Calculated properties

Formula	Space group	System	Method	Remark	Result	expt.
trigonal MoNbSe2Te2	P3m1, no. 156	-	PBE+D3(BJ)	-	density 7.396 g/cc; average nearest-neighbor distance ⟨dNN⟩ 2.624 angstrom; unit-cell edge length a 3.446 angstrom; lattice parameter c 13.14 angstrom; mean distance d_avg of the 6 nearest atoms from the Nb site 2.676 angstrom	-
orthorhombic PdPtSi2	Pmn2_1, no. 31	-	DFT (LDA)	-	first-shell Pd bond distance (max.) 2.881 angstrom	-
monoclinic InScLa2O6	P2_1/c, no. 14	biaxially strained by -2.4% in the (001) plane	DFT (PBEsol)	-	first-shell In bond distance (max.) 2.219 angstrom; strain perpendicular to the (001) plane 2.558 %	-
CuPt-ordered In2AsSb	-	biaxially strained by -1% in the (10-10) plane	CHGNet 0.3.0 (machine-learned potential)	-	cell volume per atom 32.7 Å³ per atom	-
cubic titanium difluoride	Fm-3m, no. 225	-	DFT (PBEsol)	-	Debye temperature from elastic wave velocities 561.5 K	-
SrZnNF	P4/nmm	-	DFT (PBE)	doubtful: it includes the strain energy of another functional's geometry	enthalpy of formation -1.51 eV/atom	-
cubic GaMo6As	Pm-3, no. 200	-	PET-OMAD-S (machine-learned potential)	without LO-TO splitting	highest-frequency Γ mode without LO–TO splitting 280 cm⁻¹	-
molybdenum ditelluride	-	two-dimensional crystal	HSE06@PBE	-	electron affinity (EA) 3.29 eV	-
TiSnSSe3	-	sheet, +1% uniaxial strain along a shortest lattice vector	DFT (LDA)	-	ΔE vs. the undeformed cell 0.717 meV atom⁻¹; σ2D (uniaxial, tensile positive) 0.606 N/m	-
alpha-Sr2VO4	I4/mmm	-1.5% biaxial strain in the (110) plane	vdW-DF-cx	-	magnetization M 0.11 μ_B/atom	-
orthorhombic MgSrBaO3	Imm2, no. 44	-	DFT (PBEsol)	-	density 5.046 g/cc; average nearest-neighbor distance ⟨dNN⟩ 2.222 angstrom; unit-cell edge length a 3.618 angstrom; unit cell dimension b 4.063 angstrom; lattice parameter c 13.31 angstrom; mean distance d_avg of the 4 nearest atoms from the Mg site 2.039 angstrom	-
monoclinic SnTiHf2S8	Cm, no. 8	+3% biaxial strain in (100), no Poisson relaxation	PBE+D3(BJ)	-	average electron effective mass 0.58 m0	-
Sn2Se3Te	-	two-dimensional crystal, at the lattice parameters of W2Se3Te	DFT (PBE)	-	near-Fermi-level density of states (DOS, window half-width ≈ 0.2 eV) 0.353 states/eV per atom	-
tetragonal Zr2N2O	I4/mmm, no. 139	at 4.5 GPa	HSE06@PBE	-	calculated bandgap energy 2.97 eV	-
SiGe	Imm2	-1.5% biaxial strain in the (001) plane	PET-OMat-S (machine-learned potential)	-	ΔE vs. the undeformed cell 4.456 meV atom⁻¹; ⟨σ∥⟩ (tension positive) -2.069 GPa	-
tetragonal Pt2CeSi2	P4/nmm, no. 129	-	DFT (PBEsol)	doubtful: it includes the strain energy of another functional's geometry	enthalpy of formation -1.09 eV/atom	-
tetragonal ZrHfCo4Si4	P4/mmm, no. 123	uniaxially strained by +2.4% along [110]	DFT (LDA)	-	calculated bandgap energy 0.00 eV	-
monoclinic NiPdGeSi	Pm, no. 6	-	PET-OMat-S (machine-learned potential)	-	cell volume per atom 14.3 Å³ per atom	-
rhombohedral Al2Ta5C3	R-3m, no. 166	at 4 GPa	DFT (r2SCAN)	-	cell volume per atom 13.4 Å³ per atom	-
rhombohedral GaInSe2	R3m, no. 160	-	PBE+D3	-	compression modulus 28 GPa	-
wurtzite indium antimonide	P6_3mc, no. 186	sheared by +1.5% between the [1-100] and [11-20] axes	DFT (LDA)	-	average nearest-neighbor distance ⟨dNN⟩ 2.784 angstrom; minimum first-shell coordination distance d_min of In 2.784 angstrom; first-shell In bond distance (max.) 2.796 angstrom	-
orthorhombic Au2Cs2I3Cl3	Fmm2, no. 42	uniaxially strained by +1.2% along [001]	DFT (PBE)	-	unit-cell edge length a 11.62 angstrom; unit cell dimension b 11.66 angstrom; lattice parameter c 11.66 angstrom; density 4.820 g/cc; average nearest-neighbor distance ⟨dNN⟩ 2.787 angstrom; minimum first-shell coordination distance d_min of Au 2.321 angstrom	-
trigonal VWS2Se2	P3m1, no. 156	at the lattice parameters of WMoS2Se2	DFT (PBE)	-	near-Fermi-level density of states (DOS, window half-width ≈ 0.2 eV) 0.235 states/eV per atom; spin polarization ratio near the Fermi energy -39.91 %; maximum site-projected spin moment 1.026 μ_B	-
monoclinic lithium vanadium disulfide	C2/m, no. 12	-	DFT (r2SCAN)	-	magnetization M 0.00 μ_B/atom	-
monoclinic Cd2SSe	Pm, no. 6	-	DFT (PBE)	-	unit-cell edge length a 6.987 angstrom; unit cell dimension b 4.287 angstrom; lattice parameter c 14.87 angstrom; density 5.010 g/cc; average nearest-neighbor distance ⟨dNN⟩ 2.595 angstrom; lattice angle β of the conventional cell 90.00 deg	-
hexagonal magnesium sulfide	P6_3mc, no. 186	-	CHGNet 0.3.0 (machine-learned potential)	-	cell volume per atom 23.1 Å³ per atom	MgS (Fm-3m): volume = 17.61 Å³/atom (diffraction)
monoclinic GeC3O8	C2, no. 5	+3% strain along the [100] axis, no transverse cell relaxation	DFT (r2SCAN)	-	calculated bandgap energy 4.97 eV	-
monoclinic Ti3ZrO8	Cm, no. 8	biaxially strained by -1.5% in the (010) plane	SevenNet-0+D3(BJ) (machine-learned potential)	-	ΔE vs. the undeformed cell 4.872 meV atom⁻¹; ⟨σ∥⟩ (tension positive) -4.385 GPa	-
hexagonal W2VN3	P-6m2, no. 187	-	DFT (PBE)	-	lowest zone-center optical phonon frequency (negative if imaginary) 100.6 cm⁻¹	-
orthorhombic Al11NiTa4	C222, no. 21	biaxially strained by -2% in the (001) plane	EAM (force field)	doubtful: it relaxed to a cell whose proportions differ from the given one's by over 8%	ΔE vs. the undeformed cell 7.433 meV atom⁻¹; ⟨σ∥⟩ (tension positive) -3.445 GPa	-
PtSSe	-	two-dimensional crystal, under an in-plane biaxial strain of -0.8%	SevenNet-0 (machine-learned potential)	-	lowest zone-center optical phonon frequency (negative if imaginary) 115.0 cm⁻¹	-
CoCu3	C2/m	-	DFT (PBE)	-	magnetization M 0.35 μ_B/atom	-